{"formula": "Ruddlesden-Popper strontium orthotitanate", "xc": "DD-RSH-CAM with spin-orbit coupling", "calculated energy band gap [eV]": 4.8, "expt.": "band gap 3.52 eV (powder, 295 K, diffuse reflectance)"}